PBEsol run on chalcopyrite AgGaS₂, starting from the monoclinic Cc structure (remark: doubtful) finished: mean clamped-ion dielectric constant = 7.545 [experiment: electronic permittivity = 5.7 (optical reflectivity)]
PBEsol run on Pd₃Ag₃Sn₂ (space group Pm) finished: density of states N(E) averaged over approximately E_F ± 0.2 eV = 0.453 states/eV per atom
PBE run on Mn (space group Im3̄m) (remark: not the ground state) finished: total magnetic moment per atom = 0.84 μ_B/atom
PBE+U run on Cs2KCrO3 (space group P213) finished: atomic volume = 26.5 Å³ per atom
PBE run on ordered Na₀.₅Li₀.₅Cl₀.₅Br₀.₅ (space group R3m), uniaxial strain ε = -1.5% along [0001] finished: computed lowest direct bandgap = 4.570 eV
r2SCAN run on Hf2V2Si3Ge (space group Pm), +1.6% biaxial strain in the (001) plane (remark: doubtful) finished: strain energy = 6.402 meV/atom
PET-OMat-S+D3(BJ) (machine-learned potential) run on MoSeTe (space group P3m1) finished: enthalpy of formation = -0.46 eV/atom
LDA run on MoFe2Al (space group Fm-3m) finished: total magnetic moment per atom = 0.18 μ_B/atom
PBEsol run on CdIn₂SnO₆ (space group P6̄m2) (remark: doubtful: it includes the strain energy of another functional's geometry) finished: enthalpy of formation = -1.32 eV/atom
r2SCAN run on L10 FePd (space group P4/mmm), at 10 GPa (remark: without LO-TO splitting) finished: top zone-centre optical mode = 276 cm^-1
PBE run on Ba₂SrTi₃O₉ (space group P4mm), biaxial ε_∥ = +0.5%, (100) plane finished: effective mass of electrons = 0.64 m_e
HSEsol run on wurtzite CuH finished: computed E_gap = 1.54 eV
PBE run on chalcopyrite ZnSnAs2 (space group I-42d), at 6 GPa finished: atomic volume = 24.0 Å³ per atom [experiment: ZnSnAs2 (I-42d) at ambient pressure: volume = 25.04 Å³/atom (diffraction)]
MACE-MPA-0 (machine-learned potential) run on GeSiCSn (space group P3m1) finished: atomic volume = 18.3 Å³ per atom
PBE0@PBE run on HfZr₂O₆ (space group C2) finished: computed E_gap = 6.88 eV
optB88-vdW run on ordered Sn₀.₅Ge₀.₅N (space group I4̄2d), pressurized to 9 GPa finished: atomic volume = 14.0 Å³ per atom
LDA run on Cr₂PBr₂I (space group Pmm2) (remark: doubtful: it includes the strain energy of another functional's geometry) finished: enthalpy of formation = -0.36 eV/atom
PBE run on TaTi₂VO₈ (space group Cm) (remark: doubtful: it includes the strain energy of another functional's geometry) finished: enthalpy of formation = -2.86 eV/atom
PBEsol run on MnFeTe₂ (space group P3̄m1) finished: total magnetic moment per atom = 1.20 μ_B/atom
PBEsol run on 2H-CuScO₂ (space group P6₃/mmc), -3% biaxial strain parallel to (0001), zero out-of-plane strain finished: strain energy = 23.94 meV/atom
PBE run on epsilon-FeSi, pressurized to 8 GPa (remark: without LO-TO splitting) finished: top zone-centre optical mode = 489 cm^-1 [experiment: FeSi (cubic B20, P213) at ambient pressure: highest zone-centre phonon = 436 cm⁻¹ (Raman scattering)]
revPBE run on K2PtCl6-type Rb₂WCl₆, biaxial ε_∥ = -2%, (111) plane finished: density of states N(E) averaged over approximately E_F ± 0.2 eV = 1.421 states/eV per atom
PBE run on PdGe (space group P2₁3), cell parameters taken from CoGe (remark: doubtful) finished: density of states N(E) averaged over approximately E_F ± 0.2 eV = 0.246 states/eV per atom
rev-vdW-DF2 run on ordered W₀.₅Mo₀.₅SeTe (space group Pm), uniaxial strain ε = +2% along [100] finished: density of states N(E) averaged over approximately E_F ± 0.4 eV = 0.331 states/eV per atom, strain energy = 4.171 meV/atom, longitudinal stress in uniaxial tension (+) or compression (−) = 2.834 GPa